## Pd3HfSc2Ge3 (space group Amm2, No. 38)
DFT-r2SCAN results
atomic volume: 17.0 Å3/atom

## GaSc3O (space group Cmcm, No. 63)
DFT-r2SCAN results
atomic volume: 16.7 Å3/atom

## Ta3Pt (space group Pm-3n)
DFT-HSE06 results
atomic volume: 17.1 Å3/atom

## hexagonal BN
r²SCAN+rVV10 results
atomic volume: 8.8 Å3/atom
measured: volume 9.04 Å³/atom (diffraction)

## Hg2SiGeO6 (space group R-3, No. 148)
DFT-HSE06 results
atomic volume: 10.1 Å3/atom

## B5N4P (space group I-4m2, No. 119)
GFN1-xTB (tight binding) results
atomic volume: 7.0 Å3/atom

## HgSnS2 (space group P-3m1, No. 164)
rev-vdW-DF2 results
atomic volume: 26.5 Å3/atom

## La5PSe4 (space group I4/mmm, No. 139)
PET-MAD-S 1.6 (machine-learned potential) results
atomic volume: 28.2 Å3/atom

## Ni2PdPtFe6 (space group P4mm, No. 99)
DFT-PBEsol results
atomic volume: 12.0 Å3/atom

## Zn2HgMg2Se5 (space group R3m, No. 160)
DFT-HSE06 results
atomic volume: 25.6 Å3/atom

## Ti4CrN4 (space group I4/m)
DFT-PBEsol results
atomic volume: 9.8 Å3/atom

## TiNb3Co8Al4 (space group Pm-3m)
DFT-PBEsol results
atomic volume: 12.6 Å3/atom

## InNaAs (space group P-1, No. 2)
SevenNet-l3i5 (machine-learned potential) results
atomic volume: 28.3 Å3/atom

## Pt2TaZr3Ge4 (space group Cm, No. 8)
DFT-HSE06 results
atomic volume: 17.5 Å3/atom

## RhCo3Y2B4C2 (space group C222, No. 21)
DFT-PBEsol results
atomic volume: 10.8 Å3/atom

## AgAuCu12Ga2 (space group Imm2)
PET-MAD-S 1.6 (machine-learned potential) results
atomic volume: 12.6 Å3/atom